DFT results

Task: estimate the PET-OMAD-S (machine-learned potential) result for B8PN7 in P3m1.
Answer: mean lattice thermal conductivity at 300 K 180.2 W/(m K), lattice thermal conductivity across the c axis at 300 K 170.9 W/(m K), lattice thermal conductivity along the c axis at 300 K 198.7 W/(m K) and mean lattice thermal conductivity at 300 K with a single isotope of each element 210.2 W/(m K)

Task: estimate the PET-OMat-S (machine-learned potential) result for ordered In₀.₂₅Al₀.₇₅As in P4̄3m, #215.
Answer: mean lattice thermal conductivity at 300 K 24.32 W/(m K) and mean lattice thermal conductivity at 300 K with a single isotope of each element 24.37 W/(m K)

In experiments on AlAs (sphalerite, F-43m) at ambient pressure, the thermal conductivity is 84 W/(m K) (300 K).
Q: What does PBEsol give for aluminum arsenide (at 1.5 GPa)?
A: The mean lattice thermal conductivity at 300 K is 74.60 W/(m K) and the mean lattice thermal conductivity at 300 K with a single isotope of each element is 74.60 W/(m K).

Task: estimate the PET-MAD-S 1.6 (machine-learned potential) result for calcite-type aluminum orthoborate.
Answer: mean lattice thermal conductivity at 300 K 40.73 W/(m K), lattice thermal conductivity across the c axis at 300 K 41.26 W/(m K), lattice thermal conductivity along the c axis at 300 K 39.69 W/(m K) and mean lattice thermal conductivity at 300 K with a single isotope of each element 41.27 W/(m K)

Task: estimate the PET-OMAD-S+D3(BJ) (machine-learned potential) result for ordered Ga₀.₅Al₀.₅P in P3m1, #156 (at 8 GPa).
Answer: mean lattice thermal conductivity at 300 K 35.90 W/(m K), lattice thermal conductivity across the c axis at 300 K 37.95 W/(m K), lattice thermal conductivity along the c axis at 300 K 31.78 W/(m K) and mean lattice thermal conductivity at 300 K with a single isotope of each element 36.73 W/(m K)

In the lab, GaN (P63mc) shows a thermal conductivity of 2.25 W/(cm K) (wurtzite, 300 K), a thermal conductivity of 2 W/(cm K) (single crystal, 1e+18 carriers per cm³, in the basal plane, 298 K, n-type, laser flash) and a thermal conductivity of 200 W/(m K) (along c).
Task: estimate the PET-OMat-S+D3(BJ) (machine-learned potential) result for gallium(III) nitride.
Answer: mean lattice thermal conductivity at 300 K 213.2 W/(m K), lattice thermal conductivity across the c axis at 300 K 215.8 W/(m K), lattice thermal conductivity along the c axis at 300 K 207.9 W/(m K) and mean lattice thermal conductivity at 300 K with a single isotope of each element 287.8 W/(m K)

Q: What does PET-MAD-S 1.6 (machine-learned potential) give for layered hexagonal MgMoN₂?
A: The mean lattice thermal conductivity at 300 K is 49.53 W/(m K), the lattice thermal conductivity across the c axis at 300 K is 60.85 W/(m K), the lattice thermal conductivity along the c axis at 300 K is 26.89 W/(m K) and the mean lattice thermal conductivity at 300 K with a single isotope of each element is 61.51 W/(m K).

Experimentally, unstrained NiSi3P4 (I-42m) has a thermal conductivity of 10 W/(m K) (polycrystal, 300 K, PPMS thermal transport option).
Task: estimate the PET-MAD-S 1.6+D3(BJ) (machine-learned potential) result for NiSi₃P₄ in I4̄2m, #121 ((001)-plane biaxial strain: +2%).
Answer: mean lattice thermal conductivity at 300 K 26.96 W/(m K), lattice thermal conductivity across the c axis at 300 K 28.28 W/(m K), lattice thermal conductivity along the c axis at 300 K 24.33 W/(m K) and mean lattice thermal conductivity at 300 K with a single isotope of each element 27.73 W/(m K)

When CdTe (F-43m) is measured, the thermal conductivity is 0.06 W/(cm K) (300 K).
Q: What does PET-OMat-S+D3(BJ) (machine-learned potential) give for zinc-blende CdTe in F-43m?
A: The mean lattice thermal conductivity at 300 K is 5.176 W/(m K) and the mean lattice thermal conductivity at 300 K with a single isotope of each element is 5.292 W/(m K).

In the lab, unstrained BaTiO3 (P4mm) shows a thermal conductivity of 3 W/(m K) (ceramic), a thermal conductivity of 5.5 W/(m K) (in the basal plane, 300 K, steady state) and a thermal conductivity of 2.6 W/(m K) (single crystal, along c, 295 K, frequency-domain thermoreflectance).
Q: What does PET-MAD-S 1.6 (machine-learned potential) give for rhombohedral BTO (uniaxially strained by +1.5% along [0001])?
A: The mean lattice thermal conductivity at 300 K is 9.130 W/(m K), the lattice thermal conductivity across the c axis at 300 K is 9.686 W/(m K), the lattice thermal conductivity along the c axis at 300 K is 8.018 W/(m K) and the mean lattice thermal conductivity at 300 K with a single isotope of each element is 9.177 W/(m K).

Task: estimate the PET-OMat-S (machine-learned potential) result for Rb₂HgO₂ in I4/mmm, #139.
Answer: mean lattice thermal conductivity at 300 K 1.030 W/(m K), lattice thermal conductivity across the c axis at 300 K 0.819 W/(m K), lattice thermal conductivity along the c axis at 300 K 1.452 W/(m K) and mean lattice thermal conductivity at 300 K with a single isotope of each element 1.032 W/(m K)

Task: estimate the PET-MAD-S 1.6 (machine-learned potential) result for zinc-blende boron antimonide.
Answer: mean lattice thermal conductivity at 300 K 354.9 W/(m K) and mean lattice thermal conductivity at 300 K with a single isotope of each element 631.1 W/(m K)